compound  space group  case  functional  remark  result  experimental value
Tl2Ga2S3Te  P3m1  under 0.5 GPa pressure  MACE-MPA-0+D3(BJ) (machine-learned potential)  -  softest optical mode frequency at q = 0 (negative if unstable) 16.14 cm-1  -
BiSeBr  P2_1/m  -  HSE06+D3(BJ)  -  maximum zone-centre vibrational frequency of the computational cell 189.3 cm-1  -
NbNiGe  P4/nmm  constrained to the ZrNiGe lattice  DFT-PBEsol  -  ρλ figure of merit for c-axis transport 13.60 10⁻¹⁶ Ω m²  -
Ca2AlCoO5  P1  -  DFT-PBEsol  not the ground state  net magnetic moment μ 0.3 μ_B/atom  -
Ta5Co  P2/m  -  DFT (r2SCAN)  -  near-Fermi-level density of states (DOS, window half-width ≈ 0.4 eV) 0.733 states/eV per atom; degree of spin polarisation around E_F -2.43 %; maximum zone-centre vibrational frequency of the computational cell 203.2 cm-1; maximum spin magnetic moment on a single atom 1.442 μ_B  -
WMo2C3  Cm  -  DFT-PBEsol  without LO-TO splitting  top zone-centre optical mode 691 cm-1  -
WHfMoO6  P312  -  DFT-PBEsol  without LO-TO splitting  top zone-centre optical mode 697 cm-1  -
Cs2HfBr5I  I4mm  uniaxial ε_[110] = +2%, ε_⊥ = 0  DFT-PBEsol  -  elastic strain energy 0.722 meV atom⁻¹; tension-positive uniaxial stress 0.313 GPa  -
TlPbGaCl6  P3  -  DFT (LDA)  -  enthalpy of formation -1.3 eV/atom  -
Nb2InB2  Cmmm  -  AM05  -  near-Fermi-level density of states (DOS, window half-width ≈ 0.2 eV) 0.687 states/eV per atom  -
MoSiC2  P3m1  -  hybrid DFT (HSE06)  -  enthalpy of formation 0.2 eV/atom  -
YCo2Ge2  I4/mmm  -3% biaxial strain in the (001) plane  DFT (r2SCAN)  -  a-axis length 3.805 Å; lattice constant c 10.36 Å; ρ 7.792 g/cm^3; average nearest-neighbor distance 2.430 Å; shortest Ge–neighbor distance in the first coordination shell 2.288 Å; longest Ge bond length in the first coordination shell 2.639 Å  unstrained YCo2Ge2 (ThCr2Si2-type tetragonal, I4/mmm): a = 3.97, c = 10.06 Å (300 K, powder x-ray diffraction)